DFT results

- Li4CuCl5 (space group R3m, #160): GGA-PBEsol C13 20.61 GPa, C33 47.34 GPa, C44 6.97 GPa, Poisson's ratio (Voigt–Reuss–Hill average) 0.370
- InSiS3 (space group P-31m): LDA average electron effective mass 0.18 mₑ
- MgPd3Au3 (space group P63/m): GGA-PBEsol bulk modulus K 160 GPa
- Ce2Ni2Sn (001) surface (space group Immm, #71), 3.9 Å thick: r²SCAN D(E) averaged from about 0.2 eV below to about 0.2 eV above E_F 3.588 states/eV per atom, spin polarization P close to the Fermi level 96.37 %, maximum local spin moment 0.865 μB
- HfCuGe2 (100) surface (space group P4/nmm, #129), 3.8 Å thick: r²SCAN calculated E_g 0.00 eV [experiment: bulk HfCuGe2 (P4/nmm): band gap = 0 eV (a metal, no gap)]
- TaSe2 (space group P-6m2, #187), Cl-on-Se substitution (site 1 of 4), 1 out of 24: rVV10 D(E) averaged from about 0.4 eV below to about 0.4 eV above E_F 0.673 states/eV per atom
- ZrS2I2, Te-on-S substitution (site 2 of 2) in a sheet, 1 out of 12: HSE calculated max. energy gap near E_F 2.098 eV, calculated gap between the highest occupied and lowest unoccupied levels 2.098 eV
- Sr2Pt2Sn (100) surface (space group C2/c, #15), 9.8 Å thick: mBEEF (remark: doubtful) D(E) averaged from about 0.2 eV below to about 0.2 eV above E_F 0.352 states/eV per atom
- SnGeO3 (space group R-3, #148), two-dimensional (2D) nanosheet, 2 layers thick: r2SCAN+rVV10 CBM depth below vacuum 2.66 eV
- ordered Hf0.5Zr0.5N (001) surface (space group Pmmn, #59), 16.3 Å thick: HSE D(E) averaged from about 0.2 eV below to about 0.2 eV above E_F 0.253 states/eV per atom
- BaRh6Si4 (space group P-6m2, #187), Sn-on-Si substitution (9-fold site), 25% Sn doping: r²SCAN D(E) averaged from about 0.4 eV below to about 0.4 eV above E_F 0.360 states/eV per atom
- Hf3Ti2Se9Te (space group P3m1), neutral Ti vacancy (next to 6 Se), 45-atom cell, from the pure elements: r2SCAN+D3(BJ) E_form 5.17 eV
- Cd2P3I (010) surface (space group C2/c, #15), 13.9 Å thick: r²SCAN CBM depth below vacuum 4.19 eV
- MnFe3Co2 (010) surface (space group Cmmm, #65), 17.9 Å thick: HSE (remark: doubtful: it includes the strain energy of another functional's geometry) surface energy σ 2.75 J m-2
- Pt2Ge (space group P31m, #157): GAM D(E) averaged from about 0.4 eV below to about 0.4 eV above E_F 0.211 states/eV per atom
- LaNiCuSi2 (space group I-4m2), (100) surface, 6.1 Å film: HSE vacuum work function 3.84 eV
- Ba3FeRuO8 (space group R3m): WC (remark: doubtful: it includes the strain energy of another functional's geometry) E_form -2.04 eV atom⁻¹
- Y4In2O (space group P21/m, #11), C-on-O substitution, 1 out of 4: LDA (remark: doubtful: it includes the strain energy of another functional's geometry) substitutional energy 6.88 eV
- K2MgZrSeS3 (space group Pm, #6): r²SCAN (remark: doubtful) directionally averaged hole effective mass (harmonic mean) 0.804 mₑ
- MoSeTe, P-on-Te substitution in a sheet, 1 out of 12: r2SCAN+D3(BJ) (remark: doubtful) CBM depth below vacuum 4.85 eV
- Cu3Sn (space group P63/mmc, #194), Ir-on-Cu substitution, 1 out of 18: r²SCAN unit-cell edge length a 5.521 Å, unit-cell parameter c 4.289 Å, average bond length at the dopant site (12 nearest neighbors) 2.727 Å, relative change in mean atomic volume 0.769 %
- Ca2NiCuSn4 (010) surface (space group Amm2, #38), 10.9 Å thick: LDA vacuum work function 4.00 eV
- PtPdCu6 (space group P4/mmm), neutral Cu vacancy (next to 8 Cu, 2 Pd and 2 Pt), 32-atom cell: r2SCAN+SOC D(E) averaged from about 0.4 eV below to about 0.4 eV above E_F 0.415 states/eV per atom
- Au3InSb2 (space group I4/mmm), (100) surface, 5.9 Å film: LDA vacuum work function 4.52 eV